Calculated properties

We ran r2SCAN+rVV10 on o-SiP and found that its V/N is 20.8 Å^3/atom. Experiment gives it a volume of 20.64 Å³/atom (293 K, diffraction).
We ran r2SCAN+rVV10 on InLiHPO<sub>3</sub> (C2, No. 5) and found that its formation energy is -1.77 eV atom⁻¹.
We ran r2SCAN meta-GGA on ZnCuSe<sub>2</sub> (I-42d, No. 122) and found that its D<sub>calc</sub> is 5.56 g/cm³, its E<sub>compound</sub> − E<sub>competing</sub> phases is 49 meV/atom, its atomisation energy per atom is 3.08 eV atom⁻¹ and its total DOS at the Fermi energy is 0.74 per eV per atom.
We ran r2SCAN+rVV10 on Al<sub>2</sub>TeO<sub>6</sub> (P312, No. 149) and found that its magnetic moment per atom is 0.00 μB per atom.
When OsMgH<sub>8</sub> (I-42m, No. 121) is calculated with r2SCAN meta-GGA, the V/N is 8.5 Å^3/atom.
When Au4Sn5 (R3m) is calculated with r2SCAN+rVV10, the width of the photon-energy interval showing hyperbolic behaviour is 0.00 eV, the CIE 1976 a,b chroma is 1, the CIE 1976 lightness (L*) is 92, the redness (a*) is -1, the b* (yellowness/blueness) is 1 and the lowest of the three principal plasma energies is 6.31 eV.
When Al<sub>5</sub>RhTh<sub>3</sub> (P-62m, No. 189) is calculated with r2SCAN meta-GGA, the D<sub>calc</sub> is 7.79 g/cm³, the E<sub>compound</sub> − E<sub>competing</sub> phases is 37 meV/atom, the atomisation energy per atom is 5.19 eV atom⁻¹ and the total DOS at the Fermi energy is 0.36 per eV per atom.
When Li4MgP2 (R3m) is calculated with PBEsol, Reuss's bound at 300 K, the Reuss-averaged bulk modulus at 300 K (PBEsol) is 44.4 GPa.
We ran HSE06 hybrid DFT on Ag<sub>2</sub>BaSiTe<sub>4</sub> (I222, No. 23) and found that its calculated band-gap energy is 0.18 eV.
We ran HSE06 hybrid DFT on Be<sub>2</sub>GeO<sub>4</sub> (R-3, No. 148) and found that its calculated direct band gap is 6.22 eV.
When MoBa<sub>3</sub>N<sub>3</sub>H (P-6m2, No. 187) is calculated with HSE06 hybrid DFT, the formation energy is -0.51 eV atom⁻¹.
We ran r2SCAN+D4 with independent particles and HSE06's gap on W2O5Cl2 (C2/m) and found that its spread in the absorption edge across light polarizations is 1.02 eV.